Simulation summary

Calculations on WTa3N4 in P-3m1 with PET-OMAD-S (machine-learned potential) yield an average volume per atom of 10.5 Å^3/atom.
Calculations on GaAl3O6 in R-3 (R-3 order with 50% unlike pairs) with DFT-r2SCAN (remark: doubtful: it includes the strain energy of another functional's geometry) yield an energy per atom referenced to the R3 atomic arrangement of 3.285 meV/atom.
With DFT-r2SCAN, we obtain for weberite Na2CoGaF7 a net magnetization of 0.27 μB/atom.
With DFT-PBE, we obtain for Rh2Ni7Cu19 in P4mm a net magnetization of 0.09 μB/atom.
With SevenNet-l3i5 (machine-learned potential), we obtain for ordered Hg0.8Zn0.2Se0.2Te0.8 in I-4 a Hill shear modulus of 13.40 GPa, a VRH Young's modulus of 35.89 GPa, a C11 of 51.36 GPa, a C12 of 27.78 GPa, a C13 of 32.20 GPa and a C33 of 47.12 GPa.
With DFT-PBE, we obtain for ordered Ga0.75Al0.25Sb in R3m a calculated min. direct gap of 0.233 eV.
Calculations on ordered GeS0.25Se0.75 in Pm with rVV10 yield a calculated bandgap energy of 0.99 eV. In experiments on GeS0.25Se0.75 (alloy, Pnma), the band gap is 1.27 eV (nanostructure, diffuse reflectance).
Calculations on ordered CuIn0.5Ga0.5O2 in P-3m1 with WC yield a Hill shear modulus of 40.81 GPa, a VRH Young's modulus of 112.3 GPa, a C11 of 194.9 GPa, a C12 of 87.83 GPa and a C13 of 115.7 GPa.
With PW91, we obtain for ordered SnZr0.5Ti0.5O3 in P4mm (remark: doubtful: it includes the strain energy of another functional's geometry) a formation energy from the elements of -2.40 eV atom⁻¹.
Calculations on a 2D sheet of ordered GeSTe0.5Se0.5 (isotropic in-plane strain of +1.6%) with DFT (LDA) yield an average nearest-neighbor distance of 2.463 Å, a geometric thickness (center to center of the outermost atoms) of 3.245 Å, a minimum distance from Ge to its nearest neighbors of 2.362 Å and a largest Ge–ligand distance in the first coordination shell of 2.723 Å.
With DFT-HSE06, we obtain for Ag3NbS4 in P-43m a calculated min. direct gap of 2.822 eV.
Calculations on Cs2PtI6 (cesium platinum iodide) in Fm-3m with DFT-PBEsol (remark: doubtful) yield a hole effective mass (harmonic mean over directions) of 0.758 mₑ.
With DFT-PBE, we obtain for CuFeC2O6 in R-3 an average volume per atom of 9.8 Å^3/atom.
With PBE+D3(BJ), we obtain for InB7N8 in Imm2 a ρ of 3.046 g cm⁻³, an average nearest-neighbor distance of 1.502 Å, a lattice constant a of 2.619 Å, a b-axis length of 26.64 Å, a unit-cell parameter c of 4.727 Å and an avg. NN distance at the In site (3 neighbors) of 1.785 Å.
Calculations on ScCu6Al6 in Immm with DFT-PBE yield an average volume per atom of 14.3 Å^3/atom.
With mBJ, we obtain for wurtzite InSb in P63mc (+1.5% uniaxial strain along [1-100], other dimensions held) a calculated min. direct gap of 0.192 eV. Experiment gives unstrained InSb (zincblende, F-43m) a band gap of 0.17 eV (300 K).
With PBE+D3(BJ), we obtain for 3R-MoSSe in R3m (+2% uniaxial strain along [11-20]) a calculated min. direct gap of 1.574 eV.
Calculations on C14 ZrMn2 in P63/mmc (+1.5% uniaxial deformation along [11-20]) with DFT-r2SCAN (remark: doubtful) yield a D(E) averaged from about 0.4 eV below to about 0.4 eV above EF of 0.860 states/eV per atom, a spin polarization near the Fermi level of -1.07 % and a max. atomic spin moment ms of 2.253 Bohr magnetons.
With DFT-r2SCAN, we obtain for hcp scandium ((10-10) in-plane biaxial strain of +2.25%) a frequency of the lowest Γ-point optical mode (negative values denote imaginary frequencies) of 119.6 cm^-1.
With MACE-MPA-0 (machine-learned potential), we obtain for Ca4ZnO5 in I4/m (remark: without LO-TO splitting) a highest optical phonon frequency at Γ of 420 cm^-1.
With GFN1-xTB (tight binding), we obtain for Co3NiSi8 in Pm-3m (+2.4% uniaxial deformation along [001]) an average volume per atom of 13.9 Å^3/atom.
Calculations on CrS2 in P-3m1 with r2SCAN+rVV10 yield a D(E) averaged from about 0.2 eV below to about 0.2 eV above EF of 0.537 states/eV per atom, an average vF of 3.691 10⁵ m/s, a spin polarization near the Fermi level of 69.20 % and a max. atomic spin moment ms of 2.471 Bohr magnetons.
Calculations on Mo6PtAl in Pm-3 with DFT-PBEsol yield a frequency of the lowest Γ-point optical mode (negative values denote imaginary frequencies) of 125.9 cm^-1.
With DFT-PBEsol, we obtain for ZnTe (zinc telluride) in P63mc a lattice constant a of 4.275 Å, a unit-cell parameter c of 14.02 Å, a ρ of 5.778 g cm⁻³, an average nearest-neighbor distance of 2.619 Å, a minimum distance from Zn to its nearest neighbors of 2.617 Å and a largest Zn–ligand distance in the first coordination shell of 2.629 Å. Measurements on ZnTe (sphalerite type, F-43m) find a density of 5.641 g/cm³ (298 K, X-ray diffraction).
With MACE-MPA-0 (machine-learned potential), we obtain for ordered NaTa0.5Nb0.5O3 in R3 an average volume per atom of 12.4 Å^3/atom.
With PBE+D3(BJ), we obtain for ordered In0.75Ga0.25Se0.75S0.25 in P3m1 ((0001) in-plane biaxial strain of -4.5%) an average volume per atom of 25.5 Å^3/atom.
With DFT-r2SCAN, we obtain for rock-salt mercury telluride in Fm-3m a C44 of 16.15 GPa, a polycrystalline Poisson's ratio ν (Hill average) of 0.351, a polycrystalline P-wave velocity of 2.832 km s⁻¹, a shear sound speed (polycrystalline) of 1.357 km s⁻¹ and a θD from the mean sound velocity of 149.0 K. In experiments on HgTe (F-43m), the Poisson's ratio is 0.344 (isotropic average of measured elastic constants), the longitudinal speed of sound is 2.76 km/s (298 K) and the Debye temperature is 138 K.
With SevenNet-l3i5 (machine-learned potential), we obtain for AuAg2NiIn in R3m an average volume per atom of 17.7 Å^3/atom.
With PET-OMAD-S (machine-learned potential), we obtain for β-nickel monoaluminide (-2% uniaxial deformation along [111]) a frequency of the lowest Γ-point optical mode (negative values denote imaginary frequencies) of 292.6 cm^-1.
With DFT-PBEsol, we obtain for Zr3Si3N8 in R-3m (+1.5% uniaxial deformation along [11-20]) a strain energy per atom of 1.495 meV/atom and an applied uniaxial stress (σ > 0 for tension) of 2.927 GPa.
With DFT-PBE, we obtain for Sn2Si3C5 in R3m a hole effective mass (harmonic mean over directions) of 0.567 mₑ.
With DFT-PBEsol, we obtain for Hf3ZrO8 in I-42m (-2% uniaxial strain along [001]) an average transverse strain of 0.234 %.